Simulation summary

Crystal & Symmetry & Case & experimental value & Method & Calculated band gap E$_g$ [eV] \\
\hline
Pt2Mo-type MoNi$_2$ & Immm, no. 71 & -3% biaxial strain in the (001) plane & - & r2SCAN meta-GGA & 0.00 \\
KZn2BO3Cl2 & R32 & +1.5% biaxial strain in the (0001) plane & unstrained KZn2BO3Cl2 (R32): optical gap = 6.42 eV (UV absorption edge) & r2SCAN+D4 & 4.31 \\
Ga$_2$AlAs$_3$ & I$\bar{4}$m2, no. 119 & - & - & DFT-LDA & 0.82 \\
RbKCa$_2$P$_2$ & P4mm, no. 99 & - & - & TPSSh & 2.21 \\
Ba$_2$LaTaO$_6$ & R$\bar{3}$, no. 148 & - & - & r2SCAN meta-GGA & 4.21 \\
titanium orthosilicate & I4$_1$md, no. 109 & - & - & r2SCAN+rVV10 & 2.05 \\
lanthanum diselenide & Immm, no. 71 & +2.25% biaxial strain in the (010) plane, other dimensions held & LaSe2 (P21/c): band gap = 1.06 eV (film, optical transmission) & HSE06 hybrid DFT & 1.97 \\
SrAu$_2$Al & R$\bar{3}$m, no. 166 & - & - & optB88-vdW & 0.00 \\
Sc$_3$In$_2$Al$_2$N$_7$ & R$\bar{3}$m, no. 166 & +2% biaxial strain in the (0001) plane, other dimensions held & - & vdW-DF-cx & 0.70 \\
Tl$_4$As$_3$Bi & P$\bar{4}$3m, no. 215 & - & - & PBEsol+D3(BJ) & 0.00 \\
strontium hexafluorotitanate & R$\bar{3}$m, no. 166 & -1.5% biaxial strain in the (0001) plane & - & WC & 4.36 \\
3R-niobium disulfide & - & -0.5% biaxial strain in the (0001) plane & unstrained NbS2 (P63/mmc): band gap = 0 eV (a metal, no gap) & LDA+SOC & 0.00 \\
MoPd2 & Cmcm & - & - & HSE06 hybrid DFT & 0.00 \\
Ga$_3$AlAsBi$_3$ & Pmm2, no. 25 & - & - & DFT-LDA & 0.00 \\
Cu2GaAlS4 & I-42m & - & - & HSE12s & 2.46 \\
half-Heusler titanium cobalt antimonide & F$\bar{4}$3m, no. 216 & -0.75% biaxial strain in the (001) plane & - & GW (G0W0 from PBE) & 1.44 \\
RhAuCu$_4$ & F$\bar{4}$3m, no. 216 & - & - & HISS & 0.00 \\
Al$_2$SiO$_5$ & Cmcm, no. 63 & on the lattice of Al2TiO5 & unstrained Al2SiO5 (Pnma): band gap = 9.1 eV (single crystal, XPS valence edge plus core-level electron energy loss onset) & r2SCAN+D3(BJ) & 5.48 \\
AgAu & Pmma, no. 51 & - & - & HSEsol & 0.00 \\
Ca$_2$Si$_3$ & Immm, no. 71 & - & - & HISS & 0.00 \\
Mg4RhAg & P4/mmm & - & - & SCAN+rVV10 & 0.00 \\
NaBC & P6$_3$/mmc, no. 194 & +1.5% biaxial strain in the (0001) plane & - & HSE06 hybrid DFT & 1.93 \\
KIBr$_2$ & R$\bar{3}$m, no. 166 & - & - & HSEsol & 2.76 \\
MgHf$_2$Pt$_2$ & Immm, no. 71 & - & - & AM05 & 0.00 \\
Mg$_2$BeN$_2$ & I4/mmm, no. 139 & - & - & HSE06 hybrid DFT & 2.05 \\
Li$_2$ZnSiS$_4$ & I$\bar{4}$, no. 82 & - & Li2ZnSiS4 (orthorhombic): band gap = 3.9 eV & DD-r2SCANH & 5.23 \\
La$_4$NiAl$_3$ & Pmm2, no. 25 & on the lattice of La4NiGa3 & - & HSE06 hybrid DFT & 0.00 \\
PdNi & R$\bar{3}$m, no. 166 & - & - & HSE06 hybrid DFT & 0.00 \\
B$_4$N$_3$P & Cm, no. 8 & -1% biaxial strain in the (001) plane & - & vdW-DF2 & 1.53 \\
platinum pernitride & Pa$\bar{3}$, no. 205 & - & - & QSGW & 2.34 \\
SrNa$_2$SiS$_3$Se & Cm, no. 8 & - & - & r2SCAN0+SOC & 4.95 \\
Ca$_2$PdH$_4$ & I4/mmm, no. 139 & - & - & r2SCAN0 & 1.42 \\